Calculated properties

Gd3ScC in Pm-3m, on the lattice of Gd3ScO
functional: sX-LDA
remark: doubtful
net magnetic moment: 5.13 μB per atom

Ti3Ag5 in Amm2
functional: EAM (force field)
bulk modulus: 114 GPa

CaPd2PSi in I4mm
functional: r2SCAN+rVV10
formation energy: -0.91 eV per atom

LuScGe2O7 in C2
functional: r²SCAN
static dielectric constant: 11.0

K3Sc3Se2STe3 in Cm, -0.8% strain applied along the [100] axis
functional: HSE
calculated smallest direct gap: 2.308 eV

ZnAl2SnN4 in Pm
functional: HSE
volume: 11.9 Å³ per atom

NaCl-type indium arsenide, +2% biaxial strain parallel to (001), zero out-of-plane strain
functional: HISS
density of states within about 0.2 eV of the Fermi level: 0.483 states/eV per atom
mean Fermi velocity: 8.718 10⁵ m/s
energy relative to the unstrained cell: 9.879 meV/atom
mean in-plane stress, positive in tension: 3.408 GPa

Zn2HgSe2Te in Cm
functional: GGA-PBEsol
volume: 26.2 Å³ per atom

zinc-blende indium phosphide, biaxial ε∥ = -1.5%, (110) plane
functional: GGA-PBEsol
lowest optical phonon at the zone centre (negative if imaginary): 301.0 cm⁻¹
mean lattice thermal conductivity at 300 K: 60.17 W/(m K)
mean lattice thermal conductivity at 300 K with a single isotope of each element: 60.80 W/(m K)
observed: InP (F-43m): thermal conductivity 0.68 W/(cm K) (300 K, n-type)

ScTiS in P4/nmm
functional: HISS
density of states within about 0.2 eV of the Fermi level: 0.206 states/eV per atom
spin polarisation near the Fermi level: -39.56 %
largest spin moment on one atom: 0.778 μB

Zr3GeO8 in I-42m
functional: r²SCAN
volume: 11.0 Å³ per atom
observed: volume 10.91 Å³/atom (diffraction)

CaFeS2O8 in C2/m
functional: HSE
calculated band gap: 4.21 eV